DFT results

We ran PBEsol on Cr5Al (P4/mmm) (remark: doubtful) and found that its net magnetic moment is 0.41 μB per atom. We ran WC on the (11-20) surface of Co4NiCu2 (R3m) (3.7 Å film) and found that its net magnetic moment is 1.16 μB per atom. When the (110) surface of VPd2Cu (P4/mmm) (3.8 Å film) is calculated with PBEsol+SOC, the net magnetic moment is 0.54 μB per atom. We ran r2SCAN on the (110) facet of Cu1 Ga1 Hf1 Sc1 (F-43m) (film thickness 4.6 Å) (remark: doubtful) and found that its net magnetic moment is 0.27 μB per atom. When the (100) facet of Co4 Zn1 (I4/m) (film thickness 8.3 Å) is calculated with HISS (remark: doubtful: the cells may be in different spin or electronic states, so their differences needn't come from the stated change), the net magnetic moment is 1.45 μB per atom. When the (010) surface of Ca2CoTeO6 (P21/c) (11.2 Å film) is calculated with r2SCAN+rVV10, the net magnetic moment is 0.40 μB per atom. We ran HSE06+D3(BJ) on a sheet of ZrVSe4 (P2/m) (2 layers) (remark: doubtful: the cells may be in different spin or electronic states, so their differences needn't come from the stated change) and found that its net magnetic moment is 0.19 μB per atom. When the (010) facet of Co1 Na1 Ni2 O6 (C2/m) (film thickness 12.5 Å) is calculated with r2SCAN+rVV10, the net magnetic moment is 0.13 μB per atom. We ran HSE06 on a (10-10)-oriented film of Al1 Gd1 Pd1 (thickness of about 12 Å, with substitution of the outermost Gd by Lu) and found that its net magnetic moment is 1.64 μB per atom. When the (100) facet of B2 Ba2 Ni1 O6 (C2/m) (film thickness 12.3 Å) is calculated with r2SCAN, the net magnetic moment is 0.18 μB per atom. We ran r2SCAN on the (10-10) facet of Sc2 Ti1 Zn6 (P6/mmm) (film thickness 12.8 Å) and found that its net magnetic moment is 0.23 μB per atom. When HfFe5 (F-43m) is calculated with HSE12s, the net magnetic moment is 2.13 μB per atom. When the (111) facet of L12 Mn3Sb (Pm-3m) (film thickness 6.5 Å) is calculated with r2SCAN+rVV10, the net magnetic moment is 3.00 μB per atom. When the (100) surface of SrMnGe (P4/nmm) (9.9 Å film) is calculated with EV93, the net magnetic moment is 0.82 μB per atom. We ran r2SCAN+rVV10 on the (001) surface of Ni8Sb (I4/mmm) (5.4 Å film) and found that its net magnetic moment is 0.51 μB per atom. We ran HSE06 on the (010) facet of gadolinium scandate (GdScO3) (P21/m) (film thickness 7.7 Å) and found that its net magnetic moment is 1.40 μB per atom. When the (001) facet of Ni3 V2 (Cmcm) (film thickness 8.2 Å) is calculated with r2SCAN, the net magnetic moment is 0.51 μB per atom. When Cr2 Ni1 Pd6 (Fmmm) is calculated with HSE06 (remark: not the ground state), the net magnetic moment is 0.89 μB per atom. When Br4 Cl2 Ru1 Tl2 (C2/m) is calculated with BLYP+SOC, the net magnetic moment is 0.22 μB per atom. When the (110) surface of Ti3Pd2 (P4/mmm) (6.0 Å film) is calculated with PBEsol, the net magnetic moment is 0.03 μB per atom. When Tb2Pd2In (P4/mbm) is calculated with PBEsol, the net magnetic moment is 2.37 μB per atom. Experiment gives Tb2Pd2In (P4/mbm) a saturation moment per atom of 3.82 μB (in a saturating field, 2 K, magnetisation up to 14 T along the easy c axis). When ordered Hf0.5Ti0.5VSe4 (C2/m) is calculated with vdW-DF-cx, the net magnetic moment is 0.19 μB per atom. We ran HSE06 on the (110) facet of Co3 Fe1 Ge1 (Cmcm) (film thickness 7.6 Å) and found that its net magnetic moment is 1.70 μB per atom. When the (11-20) surface of BaTaRhO6 (P312) (5.3 Å film) is calculated with HSE06, the net magnetic moment is 0.00 μB per atom.